Computed values

| Crystal | Space group | Case | measured | Method | Result |
|---|---|---|---|---|---|
| Ga2PAs | R3m, #160 | carbon dopant on an arsenic site (site 1 of 2), site fraction 1/8 | - | DFT (PBEsol) | a 3.868 Å; unit-cell parameter c 38.05 Å; average of the 4 shortest interatomic distances from the doping site 2.031 Å; change in cell volume per atom -3.848 % |
| Pt2GeSi | Pmma, #51 | - | - | DFT (PBEsol) | a 4.901 Å; unit-cell parameter b 4.905 Å; unit-cell parameter c 5.015 Å; ρ 13.52 g/cc; average nearest-neighbor distance ⟨dNN⟩ 2.488 Å; min. internuclear distance 2.483 Å |
| AlInPAs | Cc, #9 | - | - | DFT (PBEsol) | a 8.167 Å; unit-cell parameter b 8.166 Å; unit-cell parameter c 7.037 Å; ρ 4.288 g/cc; average nearest-neighbor distance ⟨dNN⟩ 2.438 Å; conventional-cell β 125.2 deg |
| fluorite-type LaH2 | Fm-3m | - | a = 5.667 Å (fluorite, X-ray diffraction) | r2SCAN meta-GGA | a 5.666 Å |
| W4Se3Te5 | Pm, #6 | antimony dopant on a tellurium site (site 4 of 5), 10% Sb doping | - | PBE+D3(BJ) | a 6.119 Å; unit-cell parameter b 3.378 Å; unit-cell parameter c 13.34 Å; average of the 3 shortest interatomic distances from the doping site 2.773 Å; change in cell volume per atom -0.575 % |
| MgSi | P-1 | Zn substituting for Mg (site 2 of 3), 1 in 18 | - | DFT (PBEsol) | a 4.379 Å; unit-cell parameter b 6.205 Å; unit-cell parameter c 8.930 Å; average of the 6 shortest interatomic distances from the doping site 2.748 Å; change in cell volume per atom -0.713 % |
| ZB GaAs | - | - | a = 5.652 Å (zinc blende), density 5.31 g/cm³ (zincblende, 300 K) | DFT (PBE) | a 5.748 Å; ρ 5.060 g/cc; average nearest-neighbor distance ⟨dNN⟩ 2.489 Å; average distance from As to its 4 nearest neighbors 2.489 Å |
| BiGa | P4/nmm, #129 | cadmium dopant on a gallium site, 6.25% Cd doping | - | DFT (PBE) | a 4.683 Å; unit-cell parameter c 5.056 Å; average of the 8 shortest interatomic distances from the doping site 3.172 Å; change in cell volume per atom 0.516 % |
| FeNi | R-3m, #166 | - | FeNi (tetrataenite, P4/mmm): density 8.28 g/cm³ | DFT (PBEsol) | a 2.472 Å; unit-cell parameter c 12.21 Å; ρ 8.832 g/cc; average nearest-neighbor distance ⟨dNN⟩ 2.472 Å; min. internuclear distance 2.472 Å |
| PbSn3Se4 | Pm-3m, #221 | - | - | r2SCAN meta-GGA | a 6.057 Å; ρ 6.570 g/cc; average nearest-neighbor distance ⟨dNN⟩ 3.029 Å; average distance from Se to its 6 nearest neighbors 3.029 Å |
| GaAl3As3Bi | R3m | - | - | r2SCAN meta-GGA | a 4.128 Å; unit-cell parameter c 40.59 Å |
| Pb3S2Se | I4/mmm, #139 | - | - | DFT (PBE) | a 4.301 Å; unit-cell parameter c 18.23 Å |
| MoSeTe | C2/m, #12 | - | - | rev-vdW-DF2 | a 27.96 Å; unit-cell parameter b 3.426 Å; unit-cell parameter c 5.922 Å; ρ 7.210 g/cc; average nearest-neighbor distance ⟨dNN⟩ 2.602 Å; conventional-cell β 100.8 deg |
| 4H-ZnS | P63mc, #186 | aluminum dopant on a zinc site (site 2 of 2), doped at 1 in 16, biaxially strained by +1.6% in the (0001) plane | - | DFT (PBEsol) | a 3.847 Å; unit-cell parameter c 12.31 Å; average of the 4 shortest interatomic distances from the doping site 2.302 Å; change in cell volume per atom 0.199 % |
| WGeSi | P4/mmm, #123 | aluminum dopant on a germanium site, site fraction 1/8 | - | DFT (PBEsol) | a 3.254 Å; unit-cell parameter c 8.027 Å; average of the 10 shortest interatomic distances from the doping site 2.667 Å; change in cell volume per atom -0.068 % |
| MoVH | Cm, #8 | - | - | DFT (PBE) | a 4.467 Å; unit-cell parameter b 3.151 Å; unit-cell parameter c 4.514 Å; ρ 7.729 g/cc; average nearest-neighbor distance ⟨dNN⟩ 1.797 Å; conventional-cell β 90.07 deg |
| AlGaN2 | Cm, #8 | - | - | DFT (PBEsol) | a 11.55 Å; unit-cell parameter b 3.147 Å; unit-cell parameter c 7.457 Å |
| FeLiP | P4/nmm, #129 | - | a = 3.694, c = 6.045 Å (tetragonal Cu2Sb type, powder X-ray diffraction) | DFT (PBE) | a 3.691 Å; unit-cell parameter c 5.862 Å |
| Mo3WN4 | P-3m1, #164 | - | - | DFT (PBE) | a 2.858 Å; unit-cell parameter c 11.47 Å |
| rock-salt KI | - | silver dopant on a potassium site, site fraction 1/16 | - | r2SCAN meta-GGA | a 7.060 Å; average of the 6 shortest interatomic distances from the doping site 3.388 Å; change in cell volume per atom -1.459 % |
| GeSi5 | P-1, #2 | - | - | DFT (PBE) | a 3.899 Å; unit-cell parameter b 6.754 Å; unit-cell parameter c 10.29 Å |
| Se | C2 | As substituting for Se (site 2 of 2), under +2% of biaxial strain in the (11-20) plane, 1 in 24 | - | DFT (PBEsol) | a 7.172 Å; unit-cell parameter b 3.959 Å; unit-cell parameter c 5.238 Å; average of the 2 shortest interatomic distances from the doping site 2.528 Å; change in cell volume per atom 0.403 % |
| Sn2AsI | R-3m, #166 | - | - | DFT-LDA | a 4.236 Å; unit-cell parameter c 22.18 Å; ρ 6.350 g/cc; average nearest-neighbor distance ⟨dNN⟩ 2.969 Å; min. internuclear distance 2.858 Å |
| ZrHf2S2Se4 | P3m1, #156 | antimony dopant on a selenium site (site 3 of 4), site fraction 1/16 | - | PBE+D3(BJ) | a 3.675 Å; unit-cell parameter c 18.01 Å; average of the 3 shortest interatomic distances from the doping site 2.913 Å; change in cell volume per atom 0.068 % |